{"formula": "C₆H₁₆I₂N₂Pd", "sg": "C2/c, monoclinic", "case": "P = 3 GPa", "xc": "HSE06", "theoretical band gap [eV]": 2.65}
{"formula": "Gd₃AsO₇", "sg": "C222₁, orthorhombic", "xc": "r2SCAN", "largest spin moment on one atom [μB]": 6.746}
{"formula": "VSCl", "sg": "C2/m, monoclinic", "case": "uniaxial [010] strain of -1.6%", "xc": "r2SCAN+D3(BJ)", "volume [Å³/atom]": 18.0}
{"formula": "BaAl2ZrO6", "sg": "R32", "case": "at 12 GPa", "xc": "rigid-ion Morse (force field)", "volume [Å³/atom]": 10.3}
{"formula": "NiCdC₆N₆", "sg": "Fm-3m, cubic", "xc": "r2SCAN", "theoretical band gap [eV]": 3.68}
{"formula": "Nb₅Mo₃", "sg": "P4/mmm, tetragonal", "case": "P = 20 GPa", "xc": "OFR2", "remark": "doubtful: the k-mesh, or the interpolation on it, may be too coarse", "density of states within about 0.2 eV of the Fermi level [states/eV per atom]": 0.684}
{"formula": "bismuth niobate (BiNbO₄)", "sg": "Cmc2₁, orthorhombic", "case": "uniaxial [010] strain of -2%", "xc": "HSE06", "theoretical band gap [eV]": 3.63, "measured": "BiNbO4 (Pnna): optical gap 3.08 eV (at an unstated temperature, by diffuse reflectance, on a polycrystal)"}
{"formula": "SrMg₂Hg₂", "sg": "I4/mmm, tetragonal", "case": "+0.8% equibiaxial strain in (100)", "xc": "PBEsol", "remark": "doubtful: the k-mesh, or the interpolation on it, may be too coarse", "energy relative to the unstrained cell [meV/atom]": 0.274, "mean in-plane stress, positive in tension [GPa]": 0.218}